First-principles data

Calculations on Ti2CuAl3 (P6_3/mmc) (shear strain of +1.2% between the [11-20] and [0001] directions) with EAM (force field) (remark: doubtful: it relaxed to a cell whose proportions differ from the given one's by over 8%) yield an E_strain of 0.139 meV/atom and a tangential stress of 0.234 GPa.
Calculations on SbIn3Te6 (P2_1/m) with SevenNet-l3i5+D3(BJ) (machine-learned potential) yield a G_VRH of 10.37 GPa, a VRH-averaged elastic modulus E of 27.39 GPa, a VRH Poisson's ratio of 0.321, a v_L (polycrystal) of 2.476 km s⁻¹, a polycrystalline transverse sound velocity of 1.272 km s⁻¹ and a θ_D from elastic constants of 133.7 K.
With HSE, we obtain for NiAs-type IrSn ((11-20) in-plane biaxial strain of -1.5%) an average volume per atom of 19 A^3/atom. When unstrained IrSn (P63/mmc) is measured, the volume is 19.05 Å³/atom (diffraction).
Calculations on GeS2 (P4_2/nmc) (at 4 GPa) with r²SCAN50 yield a computed electronic band gap of 5.2 eV. In experiments on GeS2 (amorphous) at ambient pressure, the optical gap is 3.15 eV.
Calculations on Ni2CoAuSe8 (C2/m) with r²SCAN yield a density of 7.117 g/cm³, a ⟨d_NN⟩ of 2.398 Å, a unit cell dimension a of 10.31 Å, a cell parameter along the b axis of 7.263 Å, a c of 8.084 Å and a conventional-cell β of 129.2 deg.
With r²SCAN, we obtain for TaNbPd (P4/nmm) a ΔE_f of -0.3 eV/atom.
With LDA, we obtain for CdGe2O2Cl2 (C2/m) (remark: doubtful: it includes the strain energy of another functional's geometry) a ΔE_f of -1.3 eV/atom.
Calculations on MnCu5Al (P4/mmm) with HSE (remark: not the ground state) yield a mean density of states in a window of roughly ±0.4 eV centred on E_F of 0.283 states/eV per atom and a maximum spin magnetic moment on a single atom of 4.404 μB.